Simulation summary

[DFT (PBE)] Mn4Co4PbSi3 (space group Pm): highest spin moment of any atom = 3.100 μ_B
[r2SCAN meta-GGA] cubic YPb3 (space group Pm-3m): calculated density = 10.27 g/cm³, ⟨d_NN⟩ = 3.438 Å, a-axis length = 4.862 Å, average distance from the Pb site to its 12 nearest neighbors = 3.438 Å; vs measured: a = 4.813 Å (experimental value quoted from Havinga et al. 1970)
[GW (G₀W₀@PBE)] LiPN2 (space group I-42d): computed band gap = 5.3 eV
[DFT (PBE)] trigonal ordered In0.5Al0.5N (space group P3m1), [1-100], [0001] shear strain component = +2.4%: ⟨d_NN⟩ = 1.985 Å, min. Al–1NN distance = 1.880 Å, maximum distance from Al to its first-shell neighbors = 2.013 Å
[DFT (PBE)] tetragonal FeCo6Pt7 (space group P4/mmm), pressurized to 5 GPa: V/N = 13 Å³/atom
[DFT (PBE)] tetragonal BaMn2Bi2 (space group I4/mmm), keeping the BaMn2Sb2 lattice: density of states within about 0.2 eV of the Fermi energy = 0.855 states/eV per atom, DOS spin polarization near E_F = -47.38 %, highest spin moment of any atom = 3.329 μ_B; vs measured: unstrained BaMn2Bi2 (ThCr2Si2-type, I4/mmm): ordered moment 3.83 μB (single crystal, for Mn, 4 K, single-crystal neutron diffraction)
[GW (G₀W₀@LDA)] trigonal InAlPAs (space group P3m1), biaxially strained by -2.4% in the (0001) plane: computed minimum direct energy gap = 0.809 eV
[rigid-ion Morse (force field)] rock-salt CaO (space group Fm-3m), at 6 GPa: V/N = 13 Å³/atom; vs measured: CaO (Fm-3m) at ambient pressure: volume 13.92 Å³/atom (300 K, diffraction)